manganese monotelluride (MnTe) (space group P6₃/mmc)
functional: LDA
remark: not the ground state; doubtful: it includes the strain energy of another functional's geometry
formation energy: 0.17 eV/atom
measured: formation enthalpy = -109 kJ/mol, or -0.563 eV per atom (at 298 K, from electromotive forces at 300–450 K)

W2Hf2C3 (space group C2/m)
functional: PET-OMat-S (machine-learned potential)
formation energy: -0.58 eV/atom

ordered Ta₀.₅Nb₀.₅O₂ (space group Pmn2₁)
functional: LAK
remark: doubtful: it includes the strain energy of another functional's geometry
formation energy: -2.88 eV/atom

WIr₂ (space group C2/m)
functional: GGA-PBEsol
formation energy: -0.24 eV/atom

CdSnS2 (space group Amm2)
functional: HSE
remark: doubtful: it includes the strain energy of another functional's geometry
formation energy: -0.36 eV/atom

Y₂Pt₅P₂ (space group P4/mmm)
functional: r²SCAN
formation energy: -1.08 eV/atom

Au5In2 (space group Cccm)
functional: GGA-PBEsol
formation energy: -0.14 eV/atom

ordered Zr₀.₂Ti₀.₈N (space group I4/mmm)
functional: TM
remark: doubtful: it includes the strain energy of another functional's geometry
formation energy: -1.80 eV/atom

Pd₂CuGe (space group Fm3̄m)
functional: RPA@r2SCAN
formation energy: -0.37 eV/atom

Sr₃Mg₂Ag₂P₄ (space group P3̄m1)
functional: BLYP
remark: doubtful: it includes the strain energy of another functional's geometry
formation energy: -0.98 eV/atom

Ba₂Hf₁₃O₂₂ (space group Cmce)
functional: GGA-PBEsol
formation energy: -3.02 eV/atom

Sn7C6Si (space group R3m)
functional: PET-MAD-S 1.6 (machine-learned potential)
formation energy: 0.96 eV/atom

Ta₂CrSi₂C₅ (space group P3m1)
functional: GGA-PBEsol
remark: doubtful
formation energy: 0.14 eV/atom

FeSb₂O₆ (space group P3̄1m), P-31m order with 33% unlike pairs
functional: GGA-PBEsol
remark: doubtful
formation energy: -1.35 eV/atom

PdLi₆ (space group R3̄m)
functional: PET-OMat-S (machine-learned potential)
formation energy: -0.17 eV/atom

Hg₃WN₄ (space group I4̄2m)
functional: MACE-MPA-0 (machine-learned potential)
formation energy: 0.51 eV/atom